Computed values

We ran DFT (PBE) on NaScAg2AsP [P321] and found that its mean atomic volume is 19.2 A^3/atom.
We ran MACE-MPA-0+D3(BJ) (machine-learned potential) on barium zirconium titanium oxide (Ba$_3$ZrTi$_2$O$_9$) [P$\bar{3}$m1, trigonal] and found that its mean atomic volume is 13.6 A^3/atom.
When intermetallic TiTaRu$_2$ [Pmma, orthorhombic] is calculated with MACE-MPA-0 (machine-learned potential), the mean atomic volume is 15.2 A^3/atom.
When intermetallic PtAu [P4/mmm, tetragonal] is calculated with DFT (PBE), the mean atomic volume is 16.8 A^3/atom.
We ran DFT (PBE) on R-phase BFO (remark: not the ground state) and found that its mean atomic volume is 12.3 A^3/atom. In experiments on it, the volume is 12.48 Å³/atom (diffraction).
We ran DFT (r2SCAN) on gallium aluminum phosphide (Ga$_2$AlP$_3$) [I$\bar{4}$m2, tetragonal] and found that its mean atomic volume is 20.4 A^3/atom.
We ran MACE-MPA-0 (machine-learned potential) on lanthanum copper platinum oxide (La$_4$CuPtO$_8$) [Cmmm, orthorhombic] and found that its mean atomic volume is 15.2 A^3/atom.
When NaMnP [P4/nmm] is calculated with PET-OMat-S (machine-learned potential), the mean atomic volume is 16.7 A^3/atom.